amorphous In-Zn-O with In:Zn = 1:3, Zn atom (with a share of the trapped electrons; neighbours O at 1.98, 2.06 and 2.15 Å; nearest metal Zn at 2.44 Å; 1.75 Å from the defect) at an O vacancy holding one H (charge -1; as H on metal; the missing O was bonded to 4 Zn; nearest metals Zn at 1.3 Å, Zn at 1.7 Å, Zn at 1.7 Å, Zn at 2.8 Å and In at 3.3 Å)
functional: HSE06 on r2SCAN geometries
remark: such values missed their lab check; a learned potential made the glass; it may ionize in a larger cell; metals trap two of the electrons, and in HSE06 such forms are almost never as stable as charge +1; includes a lasting rearrangement of the glass
C_Q(⁶⁷Zn): -23.6 MHz
asymmetry parameter η of the electric field gradient tensor: 0.36

InGaZnO4 with an amorphous structure, O atom (bonded to 2 In and 1 Ga; 2.18 Å from the defect) at interstitial H (charge -1; as a hydroxyl; nearest metals In at 2.5 Å, Ga at 2.6 Å, Ga at 2.7 Å, In at 2.8 Å and Ga at 2.9 Å)
functional: LAK on r2SCAN geometries
remark: such values missed their lab check; a learned potential made the glass; metals trap two of the electrons, and in HSE06 such forms are almost never as stable as charge +1
C_Q(¹⁷O): 4.97 MHz

the reaction Mo(C6H6)(CO)* → Mo(C6H6)* + CO* on Mo(110)
functional: r2SCAN+rVV10//rev-vdW-DF2
remark: the same calculation in rev-vdW-DF2 missed its lab check; close to its periodic image, so may depend on the cell's size; an earlier saddle may be higher
energy barrier for the surface reaction from the adsorbed initial state: 0.72 eV

amorphous multicomponent oxide with In, Ga and Zn cations in a mole ratio of 3:1:1, H atom (neighbours In at 1.80 Å (which has 5 O), In at 2.02 Å (4 O); nearest O at 2.56 and 2.85 Å) at an O vacancy holding one H (charge -1; as H on metal; the missing O was bonded to 3 In; nearest metals In at 1.8 Å, In at 1.9 Å, In at 2.1 Å, Ga at 3.5 Å and In at 3.7 Å)
functional: LAK on r2SCAN geometries
remark: such values missed their lab check, which had only other elements; a learned potential made the glass; it may ionize in a larger cell; metals trap two of the electrons, and in HSE06 such forms are almost never as stable as charge +1
NQCC C_Q for ²H: 0.062 MHz
asymmetry parameter η of the electric field gradient tensor: 0.19

O vacancy with extra H and F, near the a-Al2O3/a-InGaZn4O7 interface, 0.2 Å into the amorphous Al2O3 from interface 1
functional: HISS
remark: one site in one model; a nearby site is lower; a lower state of another sort isn't counted; a lower structure may be missing; not checked against measurements
binding energy (positive if bound) relative to a free H atom and a free F atom (charge +2 before and after): 8.10 eV
binding energy (positive if bound) relative to a free H atom and a free F atom (Fermi level at the VBM of amorphous InGaZn4O7): 8.10 eV
binding energy (positive if bound) relative to a free H atom and a free F atom (Fermi level at mid-gap of amorphous InGaZn4O7): 8.10 eV

orthorhombic LuRuB2 (space group Pnma), axes b < a < c
functional: r²SCAN
unit cell dimension a: 5.788 angstrom
lattice constant b: 5.236 angstrom
c: 6.261 angstrom
experiment: a = 5.809, b = 5.229, c = 6.284 Å (diffraction, on the paper's own axes)

tetragonal (P4mm) BaTiO3(001) sandwiched between short-circuited Au(001) electrodes, 17 cation planes thick, ending in TiO2, fcc Au strained to fit the film, abrupt single-domain model, planes counted from the interface that the polarization points away from
functional: r2SCAN+rVV10
remark: not checked against measurements
cation–anion polar displacement along the film normal in cation plane 13: 0.02 angstrom
cation–anion polar displacement along the film normal in cation plane 14: 0.00 angstrom
cation–anion polar displacement along the film normal in cation plane 15: -0.04 angstrom
cation–anion polar displacement along the film normal in cation plane 16: 0.00 angstrom
cation–anion polar displacement along the film normal in cation plane 17: -0.07 angstrom

rutile titanium(IV) oxide (space group P4_2/mnm), aluminum at the titanium position, charge +1, spin 1, about Cs symmetry, nucleus: Ti with 6 O at 1.83 to 2.15 Å, 2.15 Å from the atom with the most spin
functional: HSE
⁴⁷Ti hyperfine matrix eigenvalue with the smallest absolute value: 2.91 MHz
principal value of A(⁴⁷Ti) with the second-largest magnitude: 3.09 MHz
largest-magnitude principal value of the ⁴⁷Ti hyperfine tensor: 3.19 MHz
core spin-polarisation contribution to the ⁴⁷Ti Fermi contact term: -0.80 MHz

the gas-phase dissociation Ni(CO)3(NH3) → Ni(CO)3 + NH3
functional: B2GP-PLYP-D3(BJ)//ωB97X-D3(BJ)
remark: not checked against measurements
BDE(0 K): 1.04 eV

amorphous multicomponent oxide with In, Ga and Zn cations in a mole ratio of 4:2:3, Zn atom (bonded to 4 O; 3.91 Å from the defect) at interstitial H (charge -1; as a hydroxyl; nearest metals Ga at 2.4 Å, Zn at 2.6 Å, Zn at 2.8 Å, In at 2.9 Å and Ga at 3.0 Å)
functional: r²SCAN
remark: not checked against measurements; a learned potential made the glass; metals trap two of the electrons, and in HSE06 such forms are almost never as stable as charge +1; without the cell's charged background, about 0.2 eV higher per unit of positive charge; with the core hole its sign may differ
initial-state ΔBE(Zn 1s) vs. the Zn mean in the defect-free film: -0.46 eV
initial-state chemical shift of the Zn 1s XPS binding energy from the same atom's defect-free value: -0.26 eV

Si(001)-(2×1)-H surface, reaction SiHSiH3(g) + H* → SiH2(SiH3)* (insertion in a surface bond) at a surface Ge atom next to Si, 2.36 nm² cell
functional: rev-vdW-DF2//r2SCAN+rVV10
remark: not checked against measurements; a structure isn't fully relaxed
reaction energy with the separated reactants as the zero of energy, to the product: -2.94 eV

zinc-blende indium monophosphide, gallium at the phosphorus position, net spin 0 μB at charge +4 and 1 μB at charge +3, in a metastable form at charge +3
functional: r²SCAN
remark: it has rearranged away from the named sites; one charge is never the lowest (negative U); this method missed its lab check
transition level (+4/+3) above E_v: 0.06 eV
transition level (+4/+3) below E_c: 0.97 eV

O_Al in RhAl(110) (top surface layer, Al/Rh-terminated), O relaxes off the site
functional: RPBE on rescaled rev-vdW-DF2 geometries
remark: the same calculation in rev-vdW-DF2 missed its lab check on pure metals; metastable, as the impurity lies lower away from the site
substitution energy ΔE_sub (O reservoir: H2O gas minus H2, Al reservoir: solid Al): 3.09 eV
segregation energy relative to the equivalent site 4.3 Å below the surface (negative if this site is favored): -2.42 eV

interstitial H atom in the vicinity of the a-HfO2/a-InGaZnO4 interface, 1.9 Å into the amorphous InGaZnO4 from interface 1, bonded to 1 O at charge +1, bonded to 1 O at charge -1
functional: r²SCAN
remark: one site in one model; shallow levels aren't counted; its depth differs with its charge
Fermi-level-independent charge state in the band gap of amorphous InGaZnO4: 1 e

isolated neutral He–Hf atom pair, lowest electronic state found, relative to the separate atoms
functional: scalar-relativistic MP2
remark: not checked against measurements; lacks spin-orbit coupling, which matters here
energy relative to the separated atoms at R = 3.25 Å: 0.064 eV

CH3CH(CH3)NCCH2 on the Al/Ni-terminated (110) surface of NiAl
functional: r2SCAN+rVV10//rev-vdW-DF2
remark: the same calculation in rev-vdW-DF2 missed its lab check on binding energies
ΔG of adsorption at 200 °C and a pressure of 10 Pa, harmonic adsorbate model: -0.63 eV
ΔG of adsorption at 300 °C and a pressure of 10 Pa, harmonic adsorbate model: -0.33 eV
ΔG of adsorption at 400 °C and a pressure of 10 Pa, harmonic adsorbate model: -0.03 eV

Mo-doped ZnO (P63mc, 6.25% of Zn sites substituted, 2.6×10²¹ cm⁻³), periodic array of neutral dopants, at the undoped r2SCAN lattice, no spin-orbit coupling
functional: TASK on r2SCAN geometries
remark: the same calculation in HSE06 missed its lab check; dopant states pin the Fermi level, so the carrier count is an estimate
c-axis optical effective mass of the undoped host at the same electron density in the rigid-band approximation: 0.499 m_e
conductivity effective mass perpendicular to c (pristine host, rigid-band model, same electron density): 0.521 m_e

an adlayer of SiH3 on Si-terminated NbSi2(10-12), 1.53 nm² cell
functional: rev-vdW-DF2
remark: not checked against measurements; at best metastable in rev-vdW-DF2; lies above a mixture of thinner and denser layers in rev-vdW-DF2
mean energy of formation per adsorbate from SiH4(g) and H2(g) at 9.1 per nm²: -0.19 eV

Si–Si bond cleavage by water in the Si cluster model Si(OH)3-SiH3 in the aqueous phase, 2 further explicit waters, in pure water, associative path
functional: r2SCAN-D4/SMD//B3LYP-D4
remark: this method missed its lab check; a structure keeps a stray imaginary mode
relative Gibbs energy of IM3 at 25 °C (bond broken, new group bound to the center, separated reactants = 0): 72.8 kJ mol⁻¹

gas-phase reaction SnCl → Sn + Cl
functional: ωB97M-V//PBE0-D3(BJ)
remark: spin-orbit coupling is treated only roughly
BDE at 298 K: 365.4 kJ mol⁻¹
ΔG (298 K, 1 bar): 341 kJ mol⁻¹
ΔG (500 K, 1 bar): 325 kJ mol⁻¹
ΔG (700 K, 1 bar): 307 kJ mol⁻¹

splitting of surface-bound NH into adsorbed hydrogen and nitrogen atoms on Al-terminated RuAl(100)
functional: RPBE//rev-vdW-DF2
energy barrier for the surface reaction from the adsorbed initial state: 1.72 eV

CH3CCH adsorbate on the silicon-terminated (111) face of TiSi2 in the C54 structure
functional: rev-vdW-DF2
remark: this method missed its lab check on binding energies
ΔG of adsorption at 200 °C and a pressure of 10 Pa, harmonic adsorbate model: -1.01 eV
ΔG of adsorption at 300 °C and a pressure of 10 Pa, harmonic adsorbate model: -0.74 eV
ΔG of adsorption at 400 °C and a pressure of 10 Pa, harmonic adsorbate model: -0.47 eV

elementary step CH2NC(CH3)NC* + O* → CHNC(CH3)NC* + OH* on Ru(0001)
functional: RPBE//rev-vdW-DF2
activation energy relative to the separately adsorbed reactants: 1.30 eV

OH-terminated amorphous SiO2 (4.1 OH nm⁻²), C atom (in a molecule with no bond to the surface; bonded to H and 2 C; one of 5 alike) of intact adsorbed benzaldehyde, coverage 0.69 per nm²
functional: r2SCAN+rVV10
remark: one small patch, and a learned potential made the glass; the surface is metastable, as it has a lower form; at best metastable, as a reacted form is lower
bond length d(C-H): 1.08 angstrom
bond distance R(C–C): 1.39 angstrom
z − z(top heavy atom of the adsorbate-free surface): -0.2 angstrom